Compound & Space group & Case & Theory & Volume per atom [A^3/atom] & expt. \\
\hline
Y3Cu & P4/mmm & - & PBEsol & 25.7 & - \\
BaTiP$_2$S$_8$ & P-3 & (0001) in-plane biaxial strain of +4.5% & vdW-DF-C09 & 22.3 & - \\
Ru$_5$Ge & P2/m & ε_[010] = +2%, uniaxial & HISS & 13.5 & - \\
CaRhCoP$_2$ & I-4m2 & - & SevenNet-0 (machine-learned potential) & 15.1 & - \\
BaAuZn$_2$ & R-3m & - & r2SCAN+SOC & 24.9 & - \\
HfTaTiSi$_6$ & P2 & - & r2SCAN+D3(BJ) & 14.5 & - \\
CsVSSe2 & P-1 & - & vdW-DF2 & 32.1 & - \\
EuGe2-type barium disilicide & - & - & HSE06 & 25.4 & volume = 25.20 Å³/atom (diffraction) \\
CdHfN$_2$ & R-3m & (0001) in-plane biaxial strain of +1.6% & PET-OMat-S (machine-learned potential) & 13.2 & - \\
MgZnSeTe & R3m & +1.6% biaxial strain in the (0001) plane & r2SCAN & 28.1 & - \\
CaRhN & P4/mmm & - & r2SCAN-L & 16.1 & - \\
antiperovskite Cu$_3$ZnN & - & - & mBEEF & 12.0 & - \\